Simulation summary

Crystal; Symmetry; System; Theory; Remark; Result; measured
L12 AuPd₃; Pm-3m, cubic; -; PBE; -; formation energy from the elements 0.0 eV atom⁻¹; -
O₆PbSr₂Ti; P4/mmm, tetragonal; -; PBE; -; formation energy from the elements -2.3 eV atom⁻¹; -
BaZnGeSb2; P-6m2; -; TPSS; doubtful: it includes the strain energy of another functional's geometry; formation energy from the elements -0.3 eV atom⁻¹; -
CrSb2; Fdd2; -; PBE; -; "length of lattice vector a 12.05 Å; b-axis lattice constant 13.83 Å; lattice parameter c 6.641 Å; ρ 7.097 g cm⁻³; mean nearest-neighbor separation 2.699 Å"; CrSb2 (loellingite, Pnnm): density 7.25 g/cm³ (80 K)
omega-zirconium; -; -; rev-vdW-DF2; -; "density of states within about 0.2 eV of the Fermi energy 1.023 states/eV per atom; average v_F 3.281 10⁵ m/s"; -
Hf3SiO8; P-43m; -; HSE06; -; calculated direct gap E_g,dir 5.971 eV; -
HfPtSi; Pnma, orthorhombic; -; PBE; -; B_0 191 GPa; -
In₂N₅Sc₂Y; Imm2, orthorhombic; +1.6% biaxial (001) strain at constant perpendicular cell length; HSE06; -; calculated VBM–CBM gap 2.4 eV; -
ZrP2; Pnma; -1.5% uniaxial strain along [010]; LDA; -; calculated VBM–CBM gap 0.0 eV; -
Ga3AlO6; Cm; -1.5% biaxial strain in the (010) plane; PET-OMAD-S (machine-learned potential); -; "strain energy E_s 5.374 meV atom⁻¹; average in-plane normal stress (+ tensile, − compressive) -5.577 GPa"; -
ordered Cd₀.₅Hg₀.₅Se₀.₅Te₀.₅; R3m, rhombohedral; -; HSE06; -; calculated direct gap E_g,dir 0.416 eV; -
SnTiO2; R-3m; -; SevenNet-l3i5 (machine-learned potential); -; atomic volume 17 Å³/atom; -
Cs₂GeSe₃; C2/m, monoclinic; -; PBEsol; -; formation energy from the elements -0.9 eV atom⁻¹; -
PbS₂Sn; P4/mmm, tetragonal; -; MACE-MPA-0 (machine-learned potential); -; atomic volume 26 Å³/atom; -
ordered HfS₀.₅Se₁.₅; -; 2D form; PBE; -; conduction band minimum below the vacuum level 5.0 eV; -
Fe₁₂Lu₂P₇; P-6, hexagonal; -; PBE; -; formation energy from the elements -0.7 eV atom⁻¹; -
GeSi₃Ti₃V; Pm, monoclinic; -; PET-OMat-S (machine-learned potential); without LO-TO splitting; highest phonon wavenumber at q = 0 (without LO–TO splitting) 441 cm^-1; -
ordered Sc₀.₅Ga₀.₅N; P3m1, trigonal; +3% isotropic strain within the (11-20) plane; MACE-MPA-0 (machine-learned potential); -; atomic volume 14 Å³/atom; -
SnSi3; P3m1; -; LDA; -; atomic volume 23 Å³/atom; -
BeHg₂STe₂; Imm2, orthorhombic; -; PBEsol; -; atomic volume 27 Å³/atom; -
Au2SO4; -; sheet; PBE; -; ionization potential (IP) 5.9 eV; -
orthorhombic tridymite (SiO2); C2221; +4.5% uniaxial strain along [010]; r2SCAN+D3(BJ); -; static relative permittivity 4; unstrained SiO2 (amorphous): static permittivity 3.9 (298 K)
ordered AlP₀.₅Sb₀.₅; R3m, rhombohedral; -; PBE; -; atomic volume 25 Å³/atom; -
ordered PbHgSe₀.₅Te₁.₅; Cm, monoclinic; -1.2% [010] uniaxial strain; HSE06@PBE; -; calculated direct gap E_g,dir 1.194 eV; -
As₂In₇N₅; R3m, rhombohedral; -; PET-OMAD-S (machine-learned potential); -; atomic volume 19 Å³/atom; -
ordered In₀.₂₅Ga₀.₇₅Se₀.₅S₀.₅; P3m1, trigonal; +1% [11-20] uniaxial strain; LDA; -; hole effective mass (harmonic mean over directions) 0.213 m_e; -
body-centered cubic elemental lithium; -; -; PBEsol; -; atomic volume 20 Å³/atom; volume 21.63 Å³/atom (293 K, diffraction)
Ni₄ZnZr; F-43m, cubic; -0.8% [001] uniaxial strain; SevenNet-0 (machine-learned potential); -; "strain energy E_s 0.284 meV atom⁻¹; uniaxial tensile stress (negative in compression) -0.868 GPa"; -
Ag₃Ta; Pm-3m, cubic; +1.5% [111] uniaxial strain; PBE; -; "length of lattice vector a 4.171 Å; ρ 11.55 g cm⁻³; mean nearest-neighbor separation 2.929 Å; minimum first-shell distance around Ag 2.929 Å; longest Ag–X distance (X = first-shell neighbor) 2.969 Å; mean ε_trans -0.500 %"; -
CdIn₂Se₄ (cadmium indium selenide); I-42m, tetragonal; under an applied pressure of 1.5 GPa; PBE; -; atomic volume 29 Å³/atom; -
AlB₄N₅; R3m, rhombohedral; -; GFN1-xTB (tight binding); -; atomic volume 7 Å³/atom; -
D022 niobium trialuminide; -; +1.5% isotropic strain within the (001) plane; PBEsol; -; "density of states within about 0.2 eV of the Fermi energy 0.138 states/eV per atom; strain energy E_s 7.049 meV atom⁻¹; average in-plane normal stress (+ tensile, − compressive) 4.750 GPa"; -